First-principles data

When tetragonal rubidium tantalate is calculated with r²SCAN, the volume is 13.3 Å³/atom. In the lab, RbTaO3 (C2/m) shows a volume of 16.53 Å³/atom (diffraction).